crystal; symmetry; case; method; calculated band gap Eg [eV]; expt.
silver plumbite; C2/c, No. 15; ε_biax = +1.2% in the (010) plane; hybrid DFT (HSE06); 2.32; -
cubic Na3SbSe4; I-43m; -; ωB97X; 6.71; -
VReAs; P4/nmm, No. 129; -; LAK; 0.00; -
In6N5P; P31m; -; DFT-PBEsol; 0.00; -
Ru3ZnGe2; P4/mmm, No. 123; -; hybrid DFT (HSE06); 0.00; -
B3 magnesium monosulfide; -; -; hybrid DFT (HSE06); 4.56; -
GaAl3As4; Pmm2; -; WC; 1.34; Ga0.25Al0.75As (alloy, F-43m): band gap = 2.0 eV (300 K, indirect, Schottky barrier photoresponse)
PbCd3S2Te2; P3m1, No. 156; -; DFT (LDA); 0.23; -
monoclinic digallium trisulfide; Cc, No. 9; -; MN12-SX; 3.01; band gap = 3.05 eV (monoclinic, single crystal, 300 K, thermoreflectance)
AgAuCuPSe4; I-4, No. 82; -; LAK; 0.50; -
Mo2WAl; Fm-3m, No. 225; -; MS2; 0.00; -
half-Heusler HfRhBi; -; -; DFT (LDA); 0.42; -
BaCu2Se2; I4/mmm, No. 139; -; DFT (r2SCAN); 0.69; BaCu2Se2 (Pnma): band gap = 1.8 eV (powder, 295 K, diffuse reflectance)
Al3B2NAs4; R3m; on the lattice of Ga3B2NAs4; DFT-PBEsol; 0.00; -
In2GaN3; P-3m1, No. 164; ε_biax = -1% in the (0001) plane; HSE06@PBE; 1.54; -
scandium monogermanide; P21/m, No. 11; -; DFT (r2SCAN); 0.00; -
ordered Mo0.25W0.75; P2/m, No. 10; constrained to the TiW3 lattice; r2SCAN+D3(BJ)-ATM; 0.00; -
BaScMg; Imma, No. 74; -; hybrid DFT (HSE06); 0.00; -
LaY4Ag; P4/mmm, No. 123; -; DFT-PBEsol; 0.00; -
LaPbSbO6; P312; at 15 GPa; hybrid DFT (HSE06); 4.11; -
Sc2GaP; Cmcm, No. 63; ε_biax = -0.5% in the (001) plane; hybrid DFT (HSE06); 0.00; -
tungsten diarsenide; P63/mmc, No. 194; -; WC; 0.00; -
TiWMo2Si8; Pmmm, No. 47; -; hybrid DFT (HSE06); 0.00; -
NiTeSe; Pmn21, No. 31; -; r2SCAN+SOC; 0.00; -
KAlO2; P41212; -; hybrid DFT (HSE06); 5.57; -
BaTiAs2O8; C2/m, No. 12; -; hybrid DFT (HSE06); 4.44; -
Pb2Hg4Se3S3; P1, No. 1; ε_biax = +2% in the (001) plane; evGW0@r2SCAN; 2.14; -
Ba2CN2BrI; Cm, No. 8; at 6 GPa; hybrid DFT (HSE06); 4.91; -
TiIr7; Fm-3m, No. 225; ε_biax = +1% in the (001) plane; OFR2; 0.00; -
β-NaFeO2-type magnesium silicon nitride; -; (001) in-plane biaxial strain of +1.6%, no out-of-plane cell relaxation; M06-SX; 5.58; unstrained MgSiN2 (Pna21): band gap = 5.6 eV (X-ray emission and absorption)
Na2HfZr3N6; Cm, No. 8; -; DFT (r2SCAN); 2.23; -
K2MgGeCl6; R-3, No. 148; -; hybrid DFT (HSE06); 4.30; -